Calculated properties

crystal  space group  system  theory  remark  result  experimental value
Al₈Ga₄PtNiLa₂  I4/mmm, #139  -  PET-OMat-S (machine-learned potential)  -  Hill-averaged shear modulus GH 47.88 GPa; VRH-averaged elastic modulus E 120.8 GPa; C11 146.5 GPa; C12 52.44 GPa; C13 59.38 GPa; C33 124.6 GPa  -
AuRhSe2  P63/mmc  -  DFT (LDA)  -  ΔHf -0.23 eV/atom  -
Zn₆NbZr  Cmmm, #65  Cmmm order  DFT-HSE06  -  theoretical VBM–CBM gap 0.00 eV  -
GaZnCuIr  I-4m2, #119  +2.4% biaxial strain in the (001) plane  TASK  -  density of electronic states g(E) within roughly 0.2 eV on either side of the Fermi level 0.309 states/eV per atom; mean Fermi speed 8.034 10⁵ m/s  -
SnH₂F₂  C2/c, #15  -  HSE06+D3  doubtful: it relaxed to a cell whose proportions differ from the given one's by over 8%  me* 1.01 m0  -
Zr₂Hf₂C₂SeS  P3m1, #156  P3m1 order with 5% unlike pairs  DFT (LDA)  doubtful: it includes the strain energy of another functional's geometry  energy relative to the P-6m2 ordering with 32% unlike pairs 3.286 meV/atom  -
cubic FeBaO₃  Pm-3m, #221  +2.4% uniaxial strain along [111]  optPBE-vdW  -  atomic volume 12.6 Å^3/atom  unstrained FeBaO3 (R3m): volume = 13.08 Å³/atom (293 K, diffraction)
RuTi₆TeSe  P-62m, #189  -  DFT-HSE06  -  theoretical VBM–CBM gap 0.00 eV  -
YB₆  Pm-3m, #221  +3% uniaxial strain along [111]  DFT-PBEsol  -  density of electronic states g(E) within roughly 0.2 eV on either side of the Fermi level 0.118 states/eV per atom; ΔE vs. the undeformed cell 2.215 meV/atom; uniaxial stress (+ tensile, − compressive) 2.300 GPa  -
ScSbSeTe₂  R3m, #160  -  rVV10  -  directionally averaged hole effective mass (harmonic mean) 0.316 m0; Hill-averaged shear modulus GH 21.80 GPa; VRH-averaged elastic modulus E 54.80 GPa; C11 75.49 GPa; C12 23.50 GPa  -
Ni₂CoNb₂Si₄  P3m1, #156  -  DFT-r2SCAN  -  ρ_calc 6.043 g cm⁻³; average nearest-neighbor distance ⟨dNN⟩ 2.351 angstrom; lattice parameter a 3.747 angstrom; c 10.72 angstrom; mean bond length between the Nb site and its 7 nearest neighbours 2.638 angstrom  -
GaFe₆Ge  P-6m2, #187  -1% biaxial strain in the (0001) plane  PET-OMat-S (machine-learned potential)  -  ΔE vs. the undeformed cell 2.501 meV/atom; mean in-plane stress (negative in compression) -3.490 GPa  -
WZrRuN₂  R3m, #160  -  DFT-r2SCAN  -  ΔHf -0.55 eV/atom  -
ZnLa₃N  P4/mmm, #123  -  DFT-HSE06  -  theoretical VBM–CBM gap 0.00 eV  -
GeH₃Cl  Cmc2₁, #36  -1% biaxial strain in the (001) plane  HLE17  -  me* 0.76 m0  -
TaSe₂  R-3m, #166  +2.4% uniaxial strain along [1-100], other dimensions held  MS1  -  density of electronic states g(E) within roughly 0.2 eV on either side of the Fermi level 0.566 states/eV per atom; mean Fermi speed 4.823 10⁵ m/s  -
IrCoGeSi₃  R3m, #160  -  MACE-MPA-0 (machine-learned potential)  -  lowest q = 0 optical phonon frequency ν_opt (minus sign if imaginary) 84.68 cm⁻¹  -
MnV₃Zn₂O₈  R-3m, #166  -1.5% biaxial strain in the (0001) plane  DFT-PBEsol  -  density of electronic states g(E) within roughly 0.4 eV on either side of the Fermi level 0.583 states/eV per atom; spin polarisation near the Fermi level 53.22 %; maximum local spin moment 3.697 μ_B; ΔE vs. the undeformed cell 3.897 meV/atom; mean in-plane stress (negative in compression) -3.900 GPa  -
SnGe2SiO8  Cmmm  -  DFT-PBEsol  -  ΔHf -1.99 eV/atom  -
Na₃AsSe₃  R3c, #161  -  DFT-PBEsol  -  directionally averaged hole effective mass (harmonic mean) 1.072 m0  -
HfCl₄  P2/c, #13  -  DFT (LDA)  -  me* 2.48 m0  -
marcasite FeS₂  Pnnm, #58  +2.4% uniaxial strain along [010]  PET-OMAD-S+D3(BJ) (machine-learned potential)  -  ΔE vs. the undeformed cell 9.130 meV/atom; uniaxial stress (+ tensile, − compressive) 9.546 GPa  -
ordered Sr₀.₂Ca₀.₈Ag  P4/mmm, #123  -  DFT-PBEsol  -  density of electronic states g(E) within roughly 0.2 eV on either side of the Fermi level 0.689 states/eV per atom  -
NbZr₅C₅  C2/m, #12  +1.5% uniaxial strain along [001]  DFT-HSE06  -  density of electronic states g(E) within roughly 0.4 eV on either side of the Fermi level 0.258 states/eV per atom; ΔE vs. the undeformed cell 3.582 meV/atom; uniaxial stress (+ tensile, − compressive) 5.566 GPa  -
Mn4S3Se  P3m1  -  DFT-PBEsol  -  atomic volume 22.1 Å^3/atom  -
Ga5N2P2As  Imm2  -2% uniaxial strain along [010]  DFT-PBEsol  -  atomic volume 16.4 Å^3/atom  -
AlCo₂  P6₃/mmc, #194  -  DFT (LDA)  -  density of electronic states g(E) within roughly 0.2 eV on either side of the Fermi level 1.757 states/eV per atom; spin polarisation near the Fermi level -59.17 %; maximum local spin moment 1.149 μ_B  -
GeFBr  C2/m, #12  -  DFT-HSE06  -  theoretical min. direct gap 3.745 eV  -
ordered PbSe₀.₅S₁.₅  Pma2, #28  -  DFT-HSE06  -  atomic volume 24.5 Å^3/atom  -
Cu2AuTe6  P-31m  -  DFT-PBEsol  -  atomic volume 23.7 Å^3/atom  -
Ta5Rh  Cmmm  -  WC  -  theoretical VBM–CBM gap 0.00 eV  -
SrYF5  P4/mmm  -  evGW0@r2SCAN  -  theoretical VBM–CBM gap 10.66 eV  -